{"compound": "rock-salt PbSe", "space_group": "Fm-3m", "system": "+0.5% biaxial strain in the (110) plane", "method": "vdW-DF-cx", "remark": "without LO-TO splitting", "top zone-centre optical mode [cm⁻¹]": 61, "observed": "unstrained PbSe (NaCl type, Fm-3m): zone-centre TO phonon = 44 cm⁻¹ (77 K)"}
{"compound": "Ga2AgSc3", "space_group": "P4/mmm, #123", "method": "r2SCAN+D3(BJ)", "calculated Eg [eV]": 0.00}
{"compound": "KGaGeSeS3", "space_group": "P1", "method": "hybrid DFT (HSE06)", "calculated Eg [eV]": 3.51}
{"compound": "chalcopyrite beryllium silicon nitride", "space_group": "I-42d, #122", "system": "-0.75% biaxial strain in the (100) plane", "method": "PET-OMat-S (machine-learned potential)", "volume per atom [Å^3/atom]": 8.4, "observed": "unstrained BeSiN2 (Pna21): volume = 8.36 Å³/atom (diffraction)"}